First-principles data

## C2H4N2O2 (space group P21/c, No. 14), under 6 GPa
HSE06+D3 results
mean atomic volume: 7.3 Å³/atom
experiment: C2H4N2O2 (P21/c) at ambient pressure: volume 9.30 Å³/atom (diffraction)

## Ag2ZnGeSSe3 (space group Cm)
CAM-B3LYP results
computed direct gap Eg,dir: 3.480 eV

## SnTe (space group P63/mmc)
PBEsol+SOC results
remark: doubtful: it includes the strain energy of another functional's geometry
ΔE (vs. I4/mmm phase): -24.51 meV per atom

## TaAsP (space group P2/c, No. 13)
PET-MAD-S 1.6 (machine-learned potential) results
polycrystalline shear modulus in the Voigt-Reuss-Hill approximation: 88.59 GPa
Hill-averaged Young's modulus: 217.2 GPa
νH: 0.226
longitudinal sound speed in the polycrystalline material: 5.175 km/s
S-wave velocity of the polycrystalline material: 3.080 km/s
elastic Debye temperature θD: 394.8 K

## Ni6Cu2Zn intermetallic (space group Fmmm, No. 69)
HSE06 results
remark: doubtful: the cell isn't fully relaxed
net magnetic moment μ: 0.46 μB/atom

## PdNi3Au3In3 intermetallic (space group P3m1, No. 156)
HSE06 results
computed electronic band gap: 0.00 eV

## barium silver gallium selenide BaAg2GaSe4 (space group I-42m, No. 121)
HSE06 results
E_f: -0.88 eV/atom

## zincite (ZnO), (10-10) biaxial strain, ε = +1.2%
r²SCAN results
mean atomic volume: 12.0 Å³/atom
experiment: unstrained ZnO (P63mc): volume 11.80 Å³/atom (diffraction)

## IrNiCu3Al5 intermetallic (space group Cm, No. 8), strained +1.5% in shear between [100] and [010]
r²SCAN results
⟨dNN⟩: 2.451 Å
shortest Al–X distance (X in the first shell): 2.428 Å
longest Al bond length in the first coordination shell: 2.960 Å

## Ba2Cd4Si3GeO14 (space group Pm, No. 6)
r²SCAN results
effective mass of electrons: 0.43 m_0

## cesium praseodymium sulfide CsPrS2 (space group R-3m, No. 166), under 1 GPa
r²SCAN results
maximum site-projected spin moment: 1.860 μ_B

## C28H20F4N6 (space group P21/m, No. 11), under 1.5 GPa
LDA results
remark: doubtful: the gap is so narrow that the bands may be crossed or inverted
computed electronic band gap: 0.06 eV
experiment: C28H20F4N6 (P21/m) at ambient pressure: optical gap 0.81 eV (optical charge-transfer band)

## barium calcium iridium oxide Ba3CaIr2O8 (space group P-3m1, No. 164)
MS-B86bl results
computed electronic band gap: 0.00 eV

## NiSeS (space group P213, No. 198)
PBEsol results
electronic DOS in a window of about ±0.4 eV centered on the Fermi energy: 0.647 states/eV per atom

## Zr2AgAuHg4 intermetallic (space group Amm2, No. 38)
r²SCAN results
E_f: -0.17 eV/atom

## lanthanum osmium iridium silicide La2OsIrSi4 (space group Amm2, No. 38)
SevenNet-0 (machine-learned potential) results
E_f: -0.84 eV/atom